[DFT-r2SCAN] GeSi2Te4S2 (space group I-42d): crystallographic density Dx = 4.27 g/cc, energy above the lowest-energy combination of other phases = 56 meV atom⁻¹, cohesive energy = 3.37 eV atom⁻¹
[DFT-r2SCAN] Cs3KCo2W2N7 (space group Cmcm): formation energy from the elements = -0.4 eV atom⁻¹
[DFT-r2SCAN] Li3Cu12InTi4Te16 (space group I-43m): formation energy from the elements = -0.5 eV atom⁻¹
[DFT-r2SCAN] Hf2TiN3 (space group I4/mmm), isolated O impurity: enthalpy of solution of O substituting for N = -4.22 eV, solution energy of O on the N site at saturation = 1.03 eV, O_N defect relaxation volume ΔV_rel = 0.7 Å3
[DFT-r2SCAN] BeGa19Nb4PO40 (space group P1): formation energy from the elements = -2.2 eV atom⁻¹
[r2SCANh] Si16C15N (space group Cm): formation energy from the elements = -0.3 eV atom⁻¹
[r2SCAN+rVV10] SnGe2S5 (space group I4_1md): calculated band gap Eg = 2.0 eV
[DFT-r2SCAN] ScVO4 (space group P-1): volume per atom = 14 Å³/atom; vs experiment: ScVO4 (I41/amd): volume = 11.79 Å³/atom (296 K, diffraction)